DFT results

- Ti5Pt3Si8 [Pm]: DFT (r2SCAN) near-Fermi-level density of states (DOS, window half-width ≈ 0.4 eV) 0.478 states/eV per atom
- NaNbO2 [P-6m2, no. 187]: SevenNet-0 (machine-learned potential) mean atomic volume 13 Å^3/atom [experiment: NaNbO2 (P63/mmc): volume = 11.01 Å³/atom (diffraction)]
- beta-SiC: DFT (r2SCAN) electron band mass 0.29 mₑ [experiment: electron mass = 0.31 m_e (zincblende)]
- PbSiGe2 [P-4m2, no. 115], on the lattice of SnSiGe2: rVV10 (remark: doubtful) near-Fermi-level density of states (DOS, window half-width ≈ 0.2 eV) 0.103 states/eV per atom